Within optPBE-vdW, CaAl2Te4 [P4/nbm, No. 125] is found to have an average volume per atom of 32.4 Å3/atom.

CsLiCdSe2 [I-4m2, No. 119] was studied in MACE-MPA-0+D3(BJ) (machine-learned potential), where its average volume per atom equals 28.0 Å3/atom.

VNiC [P-62m, No. 189] was studied in SevenNet-l3i5 (machine-learned potential) (remark: doubtful: it relaxed to a cell whose proportions differ from the given one's by over 8%), where its average volume per atom equals 9.0 Å3/atom.

Within MACE-MPA-0 (machine-learned potential), GaIn2B2N5 [Cm, No. 8] is found to have an average volume per atom of 10.3 Å3/atom.

Within LDA, hexagonal ditantalum nitride [P-31m, No. 162] is found to have an average volume per atom of 12.8 Å3/atom.

CsRb2MgBr5 [Immm] (+1.5% biaxial strain in the (100) plane) was studied in PET-MAD-S 1.6+D3(BJ) (machine-learned potential), where its average volume per atom equals 37.1 Å3/atom.

Experiment gives K2PdBr4 (P4/mmm) a volume of 33.79 Å³/atom (diffraction). K2PdBr4 (potassium tetrabromopalladate(II)) [I4/mmm, No. 139] was studied in MACE-MPA-0 (machine-learned potential), where its average volume per atom equals 37.7 Å3/atom.

HfZrTiSe6 [P312] (at 1 GPa) was studied in BEEF-vdW, where its average volume per atom equals 24.7 Å3/atom.

ordered Mg0.5Hg0.5Se [I-42d, No. 122] was studied in r2SCAN+rVV10, where its average volume per atom equals 27.5 Å3/atom.

ordered CuGaS0.5Te1.5 [C2, No. 5] (biaxially strained by +2% in the (001) plane) was studied in N12, where its average volume per atom equals 25.1 Å3/atom.

Within AM05, Cd2Ag3 [Immm, No. 71] is found to have an average volume per atom of 17.9 Å3/atom.

Sr2HfSe4 [Pbam, No. 55] was studied in r²SCAN, where its average volume per atom equals 28.4 Å3/atom.

ordered Mg0.4Hg0.6Se0.6Te0.4 [R3m, No. 160] was studied in PET-OMAD-S+D3(BJ) (machine-learned potential), where its average volume per atom equals 29.1 Å3/atom.

Within MS-PBEl, RbHS [Cmcm] (at 3 GPa) (remark: doubtful: it relaxed to a cell whose proportions differ from the given one's by over 8%) is found to have an average volume per atom of 23.4 Å3/atom.

Within PBEsol, ordered Cd0.75Hg0.25S0.25Se0.75 [Pm, No. 6] is found to have an average volume per atom of 27.4 Å3/atom.

Within SG4, NbCo4Al [F-43m, No. 216] is found to have an average volume per atom of 11.8 Å3/atom.

PdInAu2Sn2 [R3m, No. 160] was studied in HSE06, where its average volume per atom equals 22.5 Å3/atom.

In the lab, TiSe2 (P-3m1) shows a volume of 21.80 Å³/atom (diffraction). Within r2SCAN+D3(BJ), TiSe2 (titanium diselenide) [R3m, No. 160] is found to have an average volume per atom of 22.0 Å3/atom.

CuInSiTe4 [I-4, No. 82] was studied in LDA, where its average volume per atom equals 29.1 Å3/atom.

Mg4PtPdGe2 [P-6m2, No. 187] was studied in r2SCAN+SOC, where its average volume per atom equals 17.7 Å3/atom.

ZnGeTeO6 [P312] was studied in r²SCAN, where its average volume per atom equals 10.8 Å3/atom.

Within PBEsol, RbTlS [P3m1, No. 156] is found to have an average volume per atom of 33.1 Å3/atom.

YAg5 [F-43m, No. 216] was studied in MACE-MPA-0 (machine-learned potential), where its average volume per atom equals 20.0 Å3/atom.

Within HSE06+D3(BJ), AsPO2F6 [P-1, No. 2] (pressurized to 8 GPa) is found to have an average volume per atom of 10.5 Å3/atom.

In experiments on unstrained Al4C3 (R-3m), the volume is 11.42 Å³/atom (diffraction). Within PBEsol, rhombohedral aluminum carbide (-1% uniaxial strain parallel to [1-100]) is found to have an average volume per atom of 11.4 Å3/atom.

SrRh2B2N [I4/mmm, No. 139] (pressurized to 2.5 GPa) was studied in HSE06, where its average volume per atom equals 12.2 Å3/atom.

WMoRu [P4/nmm, No. 129] was studied in HSE06, where its average volume per atom equals 15.2 Å3/atom.

IrRh [R-3m] was studied in optB88-vdW, where its average volume per atom equals 14.3 Å3/atom.

RuWCN [Amm2, No. 38] was studied in PBEsol, where its average volume per atom equals 10.1 Å3/atom.

ordered BaI1.5Br0.5 [P-4m2, No. 115] was studied in HSE06+D3, where its average volume per atom equals 44.8 Å3/atom.

Within LDA, gallium antimonide-I is found to have an average volume per atom of 27.8 Å3/atom.

Within HSE06, ordered CaHgSi0.5Ge0.5 [P-6m2, No. 187] is found to have an average volume per atom of 24.1 Å3/atom.